Calculated properties

| Crystal | Space group | System | Functional | Remark | Result | observed |
|---|---|---|---|---|---|---|
| tetragonal carbon disulfide | P4₂/mnm | at p = 3 GPa | LDA | - | calculated smallest direct gap 2.006 eV | - |
| modified spinel magnesium orthosilicate | - | (001) plane strained biaxially by +3.6%, remaining dimensions unchanged | r²SCAN | doubtful | hole mass (harmonic mean over directions) 2.215 m_e | - |
| hexagonal PtCo₃Ge₂ | P6̄m2 | - | N12 | - | net magnetic moment 0.21 μB/atom | - |
| trigonal Sc₂MnCo₃ | P3̄m1 | with the lattice vectors of Sc₂MnRh₃ | rVV10+SOC | - | density of states within about 0.2 eV of the Fermi level 0.630 states/eV per atom; largest spin moment on one atom 3.198 μB; largest orbital moment on one atom, in size 0.045 μB | - |
| cubic SrCu₃Ge₄O₁₂ | Im3̄ | - | revTPSS | - | largest spin moment on one atom 0.630 μB | - |
| tetragonal Ti₂Fe₃Al | P4/mmm | - | PET-OMat-S (machine-learned potential) | - | formation energy -0.42 eV/atom | - |
| rhombohedral LaNa₃S₃ | R3̄ | - | LDA (VWN) | - | mean electron effective mass 0.42 m_e | - |
| CaMgTi4O10 | Amm2 | +1% uniaxial strain along [001], other dimensions held | LDA | - | calculated smallest direct gap 2.820 eV | - |
| rhombohedral Cs₃Rb₂CuSbP | R3m | - | r²SCAN | - | formation energy -0.43 eV/atom | - |
| monoclinic ordered W₀.₂₅Mo₀.₇₅N | C2/m | ε_[001] = -2%, uniaxial | PBEsol | - | density of states within about 0.2 eV of the Fermi level 0.446 states/eV per atom; energy relative to the unstrained cell 6.803 meV/atom; uniaxial stress, positive in tension -10.79 GPa | - |
| monoclinic Sr₂CdGeN | P2₁/m | biaxial ε_∥ = -1%, (001) plane | LDA | - | density of states within about 0.2 eV of the Fermi level 0.451 states/eV per atom | - |
| monoclinic C₈H₁₀N₂ | P2₁/c | at p = 2 GPa | optB88-vdW | - | hole mass (harmonic mean over directions) 1.508 m_e | - |
| Y2PbSi | Amm2 | on the lattice of Y2SiGe | optB86b-vdW | - | density of states within about 0.2 eV of the Fermi level 0.456 states/eV per atom; mean Fermi velocity 4.883 10⁵ m/s | - |
| tetragonal CoCuAuNi₂ | P4mm | biaxial ε_∥ = -1.6%, (001) plane | PBEsol | - | lattice constant a 2.607 Å; lattice constant c 17.52 Å; density 12.19 g/cm³; mean distance to the nearest neighbour 2.475 Å; shortest distance from Au to its first shell of neighbours 2.607 Å; longest distance from Au to its first shell of neighbours 2.721 Å | - |
| CsHF2 | P63/mmc | - | PBEsol | without LO-TO splitting | highest zone-center phonon frequency 1964 cm-1 | - |
| tetragonal HfRhPdZn | I4̄m2 | - | OFR2 | - | volume 15.2 Å³/atom | - |
| Zr3TiSe8 | R-3m | at 1 GPa | rev-vdW-DF2 | - | volume 24.3 Å³/atom | - |
| trigonal Gd₂Pd₆In | P3̄m1 | - | r²SCAN | - | elastic constant C33 138.8 GPa; elastic constant C44 11.75 GPa; largest spin moment on one atom 7.092 μB; Poisson's ratio (Hill average) 0.405; longitudinal speed of sound in a polycrystal 3.788 km/s; transverse speed of sound in a polycrystal 1.516 km/s | - |
| Ba2Cd2AsSbF2 | P4mm | on the lattice of Ba2Zn2AsSbF2 | PET-MAD-S 1.6 (machine-learned potential) | - | elastic constant C44 39.85 GPa; Poisson's ratio (Hill average) 0.292; longitudinal speed of sound in a polycrystal 3.971 km/s; transverse speed of sound in a polycrystal 2.153 km/s; elastic Debye temperature 252.3 K | - |
| monoclinic LiSeAsS | Cm | biaxial ε_∥ = -0.5%, (100) plane | MN12-SX | - | calculated band gap 1.00 eV | - |
| tetragonal yttrium oxytelluride | I4/mmm | with the lattice vectors of U₂O₂Te | HSE06 | - | calculated smallest direct gap 3.130 eV | - |
| Ba4AsSe3 | Pm-3m | - | r²SCAN | - | volume 36.8 Å³/atom | - |
| orthorhombic Zr₃Ti₃C₂N₄ | Pmm2 | ε_[010] = -1.2%, uniaxial | r²SCAN | - | volume 11.1 Å³/atom | - |
| tetragonal TaCo₄Al₅ | P4/mmm | - | PBEsol+DMFT | - | largest lasting moment of a d shell in the paramagnet 0.186 μB; largest instantaneous moment of a d shell 1.324 μB; mass enhancement of the quasiparticles 1.337 | - |
| tetragonal SrCuSeF | P4/nmm | biaxial ε_∥ = +0.75%, (001) plane | r²SCAN | - | lattice constant a 4.084 Å; lattice constant c 8.773 Å; density 5.653 g/cm³; mean distance to the nearest neighbour 2.501 Å; shortest distance from Cu to its first shell of neighbours 2.518 Å; longest distance from Cu to its first shell of neighbours 2.518 Å | unstrained SrCuSeF (P4/nmm): a = 4.063, c = 8.842 Å (diffraction) |
| trigonal MgPbSnSe₃ | P3m1 | - | HSE06 | - | calculated band gap 0.54 eV | - |
| Sc5Sb4S | Immm | - | mBEEF | - | density of states within about 0.2 eV of the Fermi level 0.262 states/eV per atom | - |
| rhombohedral Sc₄Al₃N₇ | R3m | - | PBEsol | doubtful: the gap is so narrow that the bands may be inverted | hole mass (harmonic mean over directions) 0.445 m_e | - |
| rhombohedral Ba₂IrAu | R3m | biaxial ε_∥ = +2.4%, (0001) plane | SevenNet-l3i5 (machine-learned potential) | - | volume 39.6 Å³/atom | - |
| tetragonal Lu₄FeMg₃ | P4/mmm | with the lattice vectors of Lu₄FeZn₃ | PBEsol | - | bulk modulus 96 GPa | - |
| Cd2EuSb2 | P-3m1 | - | r²SCAN | - | net magnetic moment 1.39 μB/atom | saturation moment per atom 1.4 μB (trigonal, single crystal, in a saturating field, 2 K, isothermal magnetisation) |
| CuAl2-type iron digermanide | - | ε_[001] = +1.5%, uniaxial | LAK | - | net magnetic moment 0.70 μB/atom | - |